Simulation summary

CdMgS4Zn2 (space group I-42m) / r2SCAN / gap slope with pressure 57.1 meV/GPa / theoretical gap slope with log volume -3.90 eV / theoretical least direct gap slope with log volume -3.90 eV / hydrostatic bulk modulus 68.3 GPa
BiCu2InSe4 (space group I-42m) / r²SCAN+rVV10 / gap slope with pressure -4.1 meV/GPa / theoretical gap slope with log volume 0.25 eV / theoretical least direct gap slope with log volume -0.50 eV / hydrostatic bulk modulus 60.5 GPa
TaNb3(PO4)6 (space group R3) / r2SCAN / gap slope with pressure 15.7 meV/GPa / theoretical gap slope with log volume -1.03 eV / theoretical least direct gap slope with log volume -0.91 eV / log moment slope with log volume 0.06 / hydrostatic bulk modulus 65.9 GPa
Cl2K5NaO12S4 (space group P4/mnc) / r2SCAN / gap slope with pressure 101 meV/GPa / theoretical gap slope with log volume -2.32 eV / theoretical least direct gap slope with log volume -2.41 eV / hydrostatic bulk modulus 22.9 GPa
ordered SnTe0.5Se1.5 (space group Pm) / r²SCAN+rVV10 / gap slope with pressure -39.8 meV/GPa / theoretical gap slope with log volume 0.94 eV / theoretical least direct gap slope with log volume 0.26 eV / hydrostatic bulk modulus 23.6 GPa
ClH2O2Yb (space group Pnma) / r²SCAN+rVV10 / gap slope with pressure 36.7 meV/GPa / theoretical gap slope with log volume -2.22 eV / theoretical least direct gap slope with log volume -2.35 eV / log moment slope with log volume -0.02 / hydrostatic bulk modulus 60.4 GPa
CsAgSnF6 (space group P312) / r2SCAN / gap slope with pressure -40.4 meV/GPa / theoretical gap slope with log volume 0.81 eV / theoretical least direct gap slope with log volume 0.78 eV / hydrostatic bulk modulus 20.1 GPa
Ba4CaO15Ti5 (space group P4/mmm) / r2SCAN / gap slope with pressure 9.6 meV/GPa / theoretical gap slope with log volume -1.75 eV / hydrostatic bulk modulus 183 GPa
C5H4BrClCuN (space group P21/c) / r²SCAN+rVV10 / gap slope with pressure 40.3 meV/GPa / theoretical gap slope with log volume -0.59 eV / hydrostatic bulk modulus 14.8 GPa
O4Sn3 (space group P42/mbc) / r2SCAN / gap slope with pressure 4.8 meV/GPa / theoretical gap slope with log volume -0.31 eV / theoretical least direct gap slope with log volume -0.94 eV / hydrostatic bulk modulus 64.2 GPa
Ba3S7Ti2 (space group I4/mmm) / r2SCAN / gap slope with pressure -21.3 meV/GPa / theoretical gap slope with log volume 1.41 eV / theoretical least direct gap slope with log volume 1.42 eV / hydrostatic bulk modulus 65.9 GPa
aragonite-type BLaO3 / r2SCAN / gap slope with pressure 53.6 meV/GPa / theoretical gap slope with log volume -5.83 eV / theoretical least direct gap slope with log volume -6.09 eV / hydrostatic bulk modulus 109 GPa
ordered Hg0.5Zn0.5Te (space group R3m) / r²SCAN+rVV10 / gap slope with pressure 68.4 meV/GPa / theoretical gap slope with log volume -3.21 eV / theoretical least direct gap slope with log volume -3.21 eV / hydrostatic bulk modulus 46.9 GPa
GePdS2Se (space group C2/m) / r²SCAN+rVV10 / gap slope with pressure -105 meV/GPa / theoretical gap slope with log volume 2.43 eV / theoretical least direct gap slope with log volume 2.17 eV / hydrostatic bulk modulus 23.1 GPa
Cs3PaS6Sn2 (space group C2/m) / r²SCAN+rVV10 / gap slope with pressure -47.8 meV/GPa / theoretical gap slope with log volume 1.96 eV / theoretical least direct gap slope with log volume 1.63 eV / hydrostatic bulk modulus 41.1 GPa
Ga2S3 (space group Cm) / r²SCAN+rVV10 / gap slope with pressure 102 meV/GPa / theoretical gap slope with log volume -2.66 eV / theoretical least direct gap slope with log volume -2.73 eV / hydrostatic bulk modulus 26.0 GPa; vs experiment: Ga2S3 (Cc): bulk modulus 47 GPa (powder, high-pressure X-ray diffraction)
Ba3Fe2InO8 (space group P-3m1) / r²SCAN+U / gap slope with pressure 1.0 meV/GPa / theoretical gap slope with log volume -0.09 eV / theoretical least direct gap slope with log volume -0.54 eV / log moment slope with log volume 0.06 / hydrostatic bulk modulus 92.6 GPa
O6Sc2TiV (space group R3) / r²SCAN+U / gap slope with pressure -10.5 meV/GPa / theoretical gap slope with log volume 1.96 eV / theoretical least direct gap slope with log volume 1.92 eV / log moment slope with log volume 0.27 / hydrostatic bulk modulus 186 GPa
orthorhombic BaGe2 / r2SCAN / gap slope with pressure -70.6 meV/GPa / theoretical gap slope with log volume 2.23 eV / theoretical least direct gap slope with log volume 1.71 eV / hydrostatic bulk modulus 31.5 GPa
BaEu2O5Zn (space group Pnma) / r2SCAN / gap slope with pressure -1.7 meV/GPa / theoretical gap slope with log volume 0.21 eV / theoretical least direct gap slope with log volume 0.11 eV / log moment slope with log volume 0.14 / hydrostatic bulk modulus 125 GPa
CuN6O12PbTl2 (space group Fmmm) / r2SCAN / gap slope with pressure -39.3 meV/GPa / theoretical gap slope with log volume 1.41 eV / theoretical least direct gap slope with log volume 1.17 eV / log moment slope with log volume 0.02 / hydrostatic bulk modulus 35.9 GPa
half-Heusler AuSnY (space group F-43m) / r2SCAN / gap slope with pressure 8.2 meV/GPa / theoretical gap slope with log volume -0.73 eV / theoretical least direct gap slope with log volume -7.96 eV / hydrostatic bulk modulus 88.9 GPa
CsHSO4 (space group P21/c) / r2SCAN / gap slope with pressure 213 meV/GPa / theoretical gap slope with log volume -3.79 eV / theoretical least direct gap slope with log volume -3.71 eV / hydrostatic bulk modulus 17.7 GPa
BiFeO3 (space group Pm) / r²SCAN+U / gap slope with pressure -9.7 meV/GPa / theoretical gap slope with log volume 0.72 eV / theoretical least direct gap slope with log volume 2.45 eV / log moment slope with log volume 0.08 / hydrostatic bulk modulus 74.7 GPa; vs experiment: BiFeO3 (R3c): bulk modulus 100 GPa (powder, synchrotron XRD in a diamond anvil cell at room temperature); BiFeO3 (rhombohedral, R3c): pressure slope of the gap -58 meV/GPa (single crystal, below 3.4 GPa, optical absorption under pressure)